HSE06 predicts that In substituting for Zr (In$_{Zr}$) in ZrGe$_2$N$_4$ (#9) (doped with 16.7% indium) has a lattice parameter along the a axis of 6.472 Å, a b lattice parameter of 9.963 Å, a c of 5.883 Å, a ⟨d⟩ from the doped site to its 6 NNs of 2.296 Å and an atomic volume change ΔΩ/Ω$_0$ of 0.937 %.
HSE06 gives Ir substituting for Ta (Ir$_{Ta}$) (next to 3 N and 3 O) in γ-TaNO (1 in every 12 substituted) a lattice parameter along the a axis of 12.93 Å, a b lattice parameter of 3.864 Å, a c of 6.692 Å, a ⟨d⟩ from the doped site to its 6 NNs of 1.995 Å and an atomic volume change ΔΩ/Ω$_0$ of -0.473 %.
r2SCAN gives Au substituting for Pt (Au$_{Pt}$) (site 2 of 2) in Rh-Pt-Pd compound RhPt$_4$Pd$_7$ (#164) (doped with 8.33% gold) a lattice parameter along the a axis of 2.762 Å, a ⟨d⟩ from the doped site to its 12 NNs of 2.790 Å and an atomic volume change ΔΩ/Ω$_0$ of 0.412 %.
r2SCAN+rVV10 gives W$_3$MoS$_5$Te$_3$ (#6) a lattice parameter along the a axis of 5.702 Å, a b lattice parameter of 3.299 Å and a c of 13.29 Å.
r2SCAN predicts that Fr$_2$PtH$_2$ (francium platinum hydride) (#139) has a lattice parameter along the a axis of 4.519 Å, a c of 13.62 Å, a mass density of 7.684 g/cm³, an average nearest-neighbor distance of 2.279 Å and a shortest interatomic contact of 1.663 Å.
HSE06 predicts that Ca substituting for Pt (site 3 of 3) in PtS (P42/m) (3.12% Ca) has a lattice parameter along the a axis of 6.459 Å, a c of 6.637 Å, a ⟨d⟩ from the doped site to its 4 NNs of 2.637 Å and an atomic volume change ΔΩ/Ω$_0$ of 1.448 %.
r2SCAN predicts that Ga substituting for Ge (Ga$_{Ge}$) (next to 6 Hf and 3 Pd) in HfPdGe (hafnium palladium germanide) (#157) (1 in every 9 substituted) has a lattice parameter along the a axis of 6.763 Å, a c of 3.830 Å, a ⟨d⟩ from the doped site to its 9 NNs of 2.706 Å and an atomic volume change ΔΩ/Ω$_0$ of 0.057 %.
r2SCAN gives Mo2Sb3 (C2/m) a lattice parameter along the a axis of 14.53 Å, a b lattice parameter of 3.414 Å and a c of 10.45 Å.
PBEsol gives the W-Mo-Rh-Co compound WMoRhCo$_5$ (#38) a lattice parameter along the a axis of 4.088 Å, a b lattice parameter of 5.152 Å, a c of 8.828 Å, a mass density of 12.10 g/cm³, an average nearest-neighbor distance of 2.486 Å and a mean nearest-neighbour (NN) distance of rhodium for a coordination number of 12 of 2.553 Å.
r2SCAN gives Sc substituting for Pd in PdSe2 (Pa-3) (1 in 8) a lattice parameter along the a axis of 6.281 Å, a ⟨d⟩ from the doped site to its 6 NNs of 2.726 Å and an atomic volume change ΔΩ/Ω$_0$ of 2.145 %.
r2SCAN gives the Ti-Pd-Al compound Ti$_2$PdAl$_8$ (#123) a lattice parameter along the a axis of 4.068 Å and a c of 10.63 Å.
HSE06 predicts that CsSe3 (P-1) has a lattice parameter along the a axis of 5.020 Å, a b lattice parameter of 10.17 Å, a c of 12.01 Å, a mass density of 4.036 g/cm³, an average nearest-neighbor distance of 2.676 Å and a mean nearest-neighbour (NN) distance of cesium for a coordination number of 11 of 3.946 Å.
r2SCAN+D3(BJ) gives MgV$_2$O$_2$F$_8$ (#12) a lattice parameter along the a axis of 8.466 Å, a b lattice parameter of 6.399 Å, a c of 7.506 Å, a mass density of 2.845 g/cm³, an average nearest-neighbor distance of 1.752 Å and a β (conventional cell) of 117.1 deg.
r2SCAN predicts that Sn substituting for Al (Sn$_{Al}$) (next to 2 As and 2 Se) in CuAl$_3$As$_2$Se$_2$ (#115) (1 in every 12 substituted) has a lattice parameter along the a axis of 4.008 Å, a c of 11.31 Å, a ⟨d⟩ from the doped site to its 4 NNs of 2.691 Å and an atomic volume change ΔΩ/Ω$_0$ of 2.197 %.
r2SCAN predicts that Sc substituting for Pt in Pt2Sn3 (P63/mmc) (8.33% Sc) has a lattice parameter along the a axis of 4.392 Å, a c of 13.21 Å, a ⟨d⟩ from the doped site to its 8 NNs of 2.924 Å and an atomic volume change ΔΩ/Ω$_0$ of 2.126 %.
r2SCAN gives Sc substituting for Hf (Sc$_{Hf}$) in HfGeO$_4$ (#125) (1 in every 8 substituted) a lattice parameter along the a axis of 5.113 Å, a c of 4.689 Å, a ⟨d⟩ from the doped site to its 8 NNs of 2.232 Å and an atomic volume change ΔΩ/Ω$_0$ of 0.259 %.
PBEsol gives Sn substituting for In (Sn$_{In}$) in AgInS$_2$ (silver indium sulfide) (#160) (doped with 14.3% tin) a lattice parameter along the a axis of 3.818 Å, a c of 20.37 Å, a ⟨d⟩ from the doped site to its 7 NNs of 2.738 Å and an atomic volume change ΔΩ/Ω$_0$ of 0.328 %.
r2SCAN predicts that Ge substituting for Al (Ge$_{Al}$) (site 4 of 6) in Al$_6$P$_3$AsSb$_2$ (#156) (1 in every 18 substituted) has a lattice parameter along the a axis of 4.046 Å, a c of 20.09 Å, a ⟨d⟩ from the doped site to its 4 NNs of 2.576 Å and an atomic volume change ΔΩ/Ω$_0$ of 0.224 %.
r2SCAN gives Al substituting for Sn (Al$_{Sn}$) (site 2 of 2) in SrCa$_3$Sn$_4$O$_{12}$ (strontium calcium tin oxide) (#6) (1 in every 8 substituted) a lattice parameter along the a axis of 5.544 Å, a b lattice parameter of 7.900 Å, a c of 5.653 Å, a ⟨d⟩ from the doped site to its 6 NNs of 1.945 Å and an atomic volume change ΔΩ/Ω$_0$ of -1.851 %.
r2SCAN+D3(BJ) predicts that Te substituting for I (Te$_{I}$) (next to 2 Cd) in ordered Cd$_{0.5}$Zn$_{0.5}$I$_2$ (#115) (1 in every 16 substituted) has a lattice parameter along the a axis of 4.249 Å, a c of 12.75 Å, a ⟨d⟩ from the doped site to its 2 NNs of 2.766 Å and an atomic volume change ΔΩ/Ω$_0$ of -0.395 %.
r2SCAN gives GeSe (#8) a lattice parameter along the a axis of 6.978 Å, a b lattice parameter of 14.38 Å and a c of 3.725 Å.
r2SCAN predicts that In$_4$GaPSb$_4$ (#8) has a lattice parameter along the a axis of 14.88 Å, a b lattice parameter of 4.483 Å and a c of 10.98 Å.
r2SCAN+D3(BJ) gives I substituting for Se (I$_{Se}$) (next to 3 Ge) in SnGeS$_2$Se$_2$ (#156) (1 in every 8 substituted) a lattice parameter along the a axis of 3.648 Å, a c of 12.42 Å, a ⟨d⟩ from the doped site to its 3 NNs of 2.936 Å and an atomic volume change ΔΩ/Ω$_0$ of 3.893 %.
PBEsol gives ordered Bi$_2$S$_{1.5}$Se$_{1.5}$ (#26) a lattice parameter along the a axis of 4.043 Å, a b lattice parameter of 11.18 Å, a c of 11.38 Å, a mass density of 7.545 g/cm³, an average nearest-neighbor distance of 2.740 Å and a shortest interatomic contact of 2.706 Å.
r2SCAN gives Sr substituting for Pb in NaAuPbTe2 (P-1) (1 in 6) a lattice parameter along the a axis of 4.990 Å, a b lattice parameter of 7.932 Å, a c of 8.383 Å, a ⟨d⟩ from the doped site to its 6 NNs of 3.354 Å and an atomic volume change ΔΩ/Ω$_0$ of 0.412 %.
r2SCAN gives CaZn2 (P63/mmc) a lattice parameter along the a axis of 5.546 Å and a c of 8.776 Å.
r2SCAN predicts that Se substituting for As (Se$_{As}$) in InAl$_3$N$_3$As (#6) (1 in every 4 substituted) has a lattice parameter along the a axis of 5.412 Å, a b lattice parameter of 3.380 Å, a c of 6.200 Å, a ⟨d⟩ from the doped site to its 4 NNs of 2.462 Å and an atomic volume change ΔΩ/Ω$_0$ of 0.798 %.
HSE06 predicts that weissbergite (TlSbS$_2$) (#2) has a lattice parameter along the a axis of 6.293 Å, a b lattice parameter of 6.593 Å, a c of 11.87 Å, a mass density of 5.637 g/cm³, an average nearest-neighbor distance of 2.586 Å and a shortest interatomic contact of 2.403 Å. Experiment gives it a = 6.123, b = 6.293, c = 11.838 Å (on the paper's own axes) and a density of 5.79 g/cm³ (weissbergite).
r2SCAN predicts that P substituting for O (P$_{O}$) (3-fold site) in ZnMoO$_4$ (zinc molybdenum oxide) (#13) (1 in every 32 substituted) has a lattice parameter along the a axis of 4.649 Å, a b lattice parameter of 5.847 Å, a c of 4.952 Å, a ⟨d⟩ from the doped site to its 3 NNs of 2.128 Å and an atomic volume change ΔΩ/Ω$_0$ of 2.794 %.
r2SCAN predicts that Zr substituting for Hf (Zr$_{Hf}$) in Hf-Ir-Rh-Sn compound HfIrRhSn (#119) (1 in every 8 substituted) has a lattice parameter along the a axis of 4.230 Å, a c of 7.518 Å, a ⟨d⟩ from the doped site to its 12 NNs of 2.893 Å and an atomic volume change ΔΩ/Ω$_0$ of 0.181 %.
r2SCAN predicts that Mg2CuAl (P63/mmc) has a lattice parameter along the a axis of 4.358 Å, a c of 8.428 Å, a mass density of 3.333 g/cm³, an average nearest-neighbor distance of 2.654 Å and a shortest interatomic contact of 2.516 Å.
PBEsol gives I substituting for Cl (I$_{Cl}$) in a sheet of OsO$_2$Cl$_2$ (1 in every 8 substituted) a lattice parameter along the a axis of 3.695 Å, a thickness excluding van der Waals radii of 4.998 Å, a mean nearest-neighbor distance d$_{NN}$ of the dopant site of 2.694 Å and a relative variation of the area per atom of 0.077 %.